Calculations on barium silver antimonide (Ba2AgSb) in Fm-3m, No. 225 (sheared by +1.12% between the [110] and [001] axes) with PBE yield an energy relative to the unstrained cell of 0.226 meV/atom and a shear stress of 0.177 GPa.

With WC, we obtain for Ru2MoNi in P2/m a calculated band gap of 0.00 eV.

With MACE-MPA-0 (machine-learned potential), we obtain for NbPbBaKO6 in F-43m, No. 216 a shear modulus (Hill average) of 72.97 GPa, a Young's modulus (Hill average) of 183.5 GPa, an elastic constant C11 of 240.4 GPa, an elastic constant C12 of 69.19 GPa, an elastic constant C44 of 65.57 GPa and a Poisson's ratio (Hill average) of 0.258.

Calculations on Ga2CO in P3m1, No. 156 with AM05 yield a density of states within about 0.2 eV of the Fermi level of 0.124 states/eV per atom.

When TiO2 (Pbcn) is measured, the band gap is 3.18 eV (powder, nanostructure, valence-loss EELS and UV-VIS diffuse reflectance). Calculations on TiO2-II (ε_biax = -1% in the (001) plane) with GFN1-xTB (tight binding) yield a calculated band gap of 1.99 eV.

Calculations on Cd3BeS2Se2 in P3m1, No. 156 ((11-20) in-plane biaxial strain of +1%, no out-of-plane cell relaxation) with PBE yield a hole mass (harmonic mean over directions) of 0.377 m_e.

With PBE+D3(BJ), we obtain for AlB7N6Sb2 in Pm, No. 6 a density of states within about 0.4 eV of the Fermi level of 0.134 states/eV per atom.

Calculations on Si3GeSn2 in Imm2, No. 44 (ε_biax = +1% in the (001) plane) with r2SCAN yield a longest distance from Sn to its first shell of neighbours of 2.754 Å and a strain normal to the (001) plane of -0.781 %.

With rev-vdW-DF2, we obtain for strontium aluminum telluride (SrAl2Te4) in I422, No. 97 (at the lattice parameters of BaAl2Te4) (remark: without LO-TO splitting) a highest zone-center phonon of 340 cm-1.

With PBE, we obtain for TiWRuPt in P4mm a density of states within about 0.2 eV of the Fermi level of 0.825 states/eV per atom, a mean Fermi velocity of 3.247 10⁵ m/s, a Drude plasma energy (mean over directions) of 4.138 eV, a Drude plasma energy (in the basal plane) of 4.592 eV, a Drude plasma energy (along c) of 3.030 eV and a resistivity times mean free path, ρλ (mean over directions) of 11.15 10⁻¹⁶ Ω m².

As measured, BN (P63/mmc) has a bulk modulus of 27.4 GPa (hexagonal layered, AA' stacking, 300 K, high-pressure powder XRD in diamond anvil cell). With LDA, we obtain for h-BN a bulk modulus of 138 GPa.

With LDA, we obtain for InBN2 in R3m, No. 160 (remark: doubtful: it includes the strain energy of another functional's geometry) a formation energy of -0.17 eV/atom.

With TPSS, we obtain for Si4CGe3 in Amm2, No. 38 a density of states within about 0.2 eV of the Fermi level of 0.122 states/eV per atom.

Calculations on TiMo in Cmmm (+1% uniaxial strain along [010], other dimensions held) with SevenNet-l3i5 (machine-learned potential) (remark: without LO-TO splitting) yield a highest zone-center phonon of 222 cm-1.

With MACE-MPA-0 (machine-learned potential), we obtain for hafnium zirconium niobium oxide (HfZr2NbO8) in Pmm2, No. 25 a volume of 11.4 Å³/atom.

Calculations on cobalt hafnium silicide (Co2HfSi2) in I4/mmm, No. 139 (ε_biax = +2.4% in the (001) plane) with PET-OMat-S (machine-learned potential) yield a volume of 13.7 Å³/atom.

In the lab, LaFeO3 (Pnma) shows an ordered moment of 4.65 μB (for Fe, 43 K, neutron powder diffraction). Calculations on LaFeO3 in Pm-3m with PBEsol yield a density of states within about 0.2 eV of the Fermi level of 0.482 states/eV per atom, a spin polarisation near the Fermi level of -63.80 % and a largest spin moment on one atom of 2.417 μB.

Calculations on SnGe5Si2 in P3m1 (-1% uniaxial strain along [0001]) with r2SCAN+D3(BJ) yield a calculated band gap of 0.00 eV.

Calculations on vanadium chloride (VCl3) in R-3, No. 148 with LDA yield a density of states within about 0.2 eV of the Fermi level of 0.966 states/eV per atom, a spin polarisation near the Fermi level of 100 % and a largest spin moment on one atom of 1.681 μB.

Calculations on Ti in I4/mmm with r2SCAN yield a density of states within about 0.4 eV of the Fermi level of 1.765 states/eV per atom.

Calculations on PbCsClI2 in Pmmm, No. 47 with PET-OMat-S (machine-learned potential) yield a bulk modulus of 14 GPa.

Calculations on ordered In0.625Al0.375N in C2/m, No. 12 (C2/m ordering, 58% unlike pairs) with HSE06@PBE (remark: doubtful: the cells may differ in a second way, such as a distortion that only some of them made, so their differences needn't come from the stated change) yield a calculated band gap of 1.60 eV.

Calculations on tin silicide (SnSi11) in C2, No. 5 with PBE yield a formation energy of 0.04 eV/atom.

Experiment gives CrSb2 (phase not stated) an ordered moment of 1.94 μB (for Cr, 4 K, neutron diffraction). Calculations on CuAl2-type CrSb2 (magnetic moments reversed on every other (001) plane) with PBE yield a density of states within about 0.4 eV of the Fermi level of 0.876 states/eV per atom, a largest spin moment on one atom of 2.908 μB and an energy relative to the ferromagnetic start of 159.7 meV per Cr atom.